DFT results

| crystal | space group | system | experiment | functional | calculated smallest direct gap [eV] |
|---|---|---|---|---|---|
| rhombohedral CdF6Pt | R-3 | - | - | HSEsol | 4.134 |
| cubic Na3O4Sb | P-43n | (111) in-plane biaxial strain of -2% | - | GGA-PBEsol | 2.221 |
| trigonal LaO3Sc | P3m1 | - | LaO3Sc (Pnma): band gap 6.0 eV (onset of optical conductivity) | GGA-PBEsol | 3.793 |
| hexagonal GaInTe2 | P-6m2 | - | - | HSE | 0.950 |